Within r2SCAN, Bi2CoFeO6 (space group P4mm, tetragonal) is found to have an atomic volume of 13.1 Å^3/atom.
Within r2SCAN+rVV10, Ni2MnO6 (space group P-31m, trigonal) is found to have an atomic volume of 9.9 Å^3/atom.
Within r2SCAN, Mn5GeSb2 (space group P2_1/m, monoclinic) is found to have an atomic volume of 18.7 Å^3/atom.
LaCu(CN2)S (space group Cmcm) was studied in HSEsol, where its atomic volume equals 18.9 Å^3/atom.
Ba2CoSbO6 (space group Fm-3m, cubic) (spin-restricted) was studied in r2SCAN+U, where its atomic volume equals 12.7 Å^3/atom.
K3Ba2MgSb3 (space group Amm2, orthorhombic) was studied in HSE06, where its atomic volume equals 37.7 Å^3/atom.
LaReB4 (space group Cmmm, orthorhombic) was studied in r2SCAN, where its atomic volume equals 11.3 Å^3/atom.
MnCrI4 (space group P-1, triclinic) was studied in r2SCAN+U, where its atomic volume equals 36.0 Å^3/atom.
BrCl7O2 (space group P1) was studied in rev-vdW-DF2, where its atomic volume equals 25.8 Å^3/atom.
Within PBE, Pb3O2(TeO3) (space group Cmc2_1, orthorhombic) is found to have an atomic volume of 23.2 Å^3/atom.
Within r2SCAN, LuCu5S4 (space group C2/c, monoclinic) is found to have an atomic volume of 16.5 Å^3/atom.
Au3TeI (space group R3m, rhombohedral) was studied in r2SCAN+D4, where its atomic volume equals 31.9 Å^3/atom.
Within r2SCAN+U, InBr (space group Cmcm, orthorhombic) is found to have an atomic volume of 32.5 Å^3/atom. Experimentally, it has a volume of 32.67 Å³/atom (diffraction).
B13C2 (space group R-3m) was studied in r2SCAN, where its atomic volume equals 7.3 Å^3/atom.
Within HSE06, cubic Pb2ScTaO6 (space group Fm-3m) is found to have an atomic volume of 13.4 Å^3/atom.
Within r2SCAN+rVV10, ZnGaAsTe (space group R3m) is found to have an atomic volume of 25.2 Å^3/atom.
Within r2SCAN+rVV10, Ca2PbI6 (space group P-3m1) is found to have an atomic volume of 40.9 Å^3/atom.
Within r2SCAN+rVV10, RbCrCl3 (space group Pm-3m) is found to have an atomic volume of 24.1 Å^3/atom.
Within r2SCAN, NaTi2O4 (space group I-4m2, tetragonal) is found to have an atomic volume of 10.9 Å^3/atom. As measured, NaTi2O4 (Pnma) has a volume of 10.51 Å³/atom (diffraction).
Within PBE, CaLu2MgO5 (space group Cmcm, orthorhombic) is found to have an atomic volume of 12.9 Å^3/atom.
CsDySe2 (space group P63/mmc) was studied in r2SCAN+rVV10, where its atomic volume equals 31.8 Å^3/atom.
HgTaBr7 (space group P1, triclinic) was studied in r2SCAN+D4, where its atomic volume equals 34.2 Å^3/atom.
Ir3Sn (space group I4/mmm, tetragonal) was studied in r2SCAN, where its atomic volume equals 15.4 Å^3/atom.
LiAs2O3Cl (space group Cm) was studied in r2SCAN+rVV10, where its atomic volume equals 15.5 Å^3/atom.
Within r2SCAN+rVV10, Rb2AgIrBr6 (space group R-3m, rhombohedral) is found to have an atomic volume of 30.0 Å^3/atom.
Mn2SeS (space group P4mm) was studied in r2SCAN, where its atomic volume equals 22.9 Å^3/atom.
LiLuMo2O8 (space group I-4) was studied in r2SCANh, where its atomic volume equals 11.7 Å^3/atom.
Within r2SCAN, KCuVSe3 (space group Cmcm, orthorhombic) is found to have an atomic volume of 22.7 Å^3/atom.
Within r2SCAN, CuSiO3 (space group Pnma, orthorhombic) is found to have an atomic volume of 10.3 Å^3/atom. In experiments on CuSiO3 (R-3), the volume is 15.50 Å³/atom (diffraction).
BaMnO3 (space group P-6m2, hexagonal) was studied in r2SCAN, where its atomic volume equals 12.9 Å^3/atom. In the lab, BaMnO3 (P63/mmc) shows a volume of 13.54 Å³/atom (diffraction).
Within PBE, K3BO3 (space group P-1) is found to have an atomic volume of 19.3 Å^3/atom.
Within r2SCAN, Ca2InN (space group Cmcm, orthorhombic) is found to have an atomic volume of 22.0 Å^3/atom. In the lab, Ca2InN (Cmcm) shows a volume of 22.16 Å³/atom (diffraction).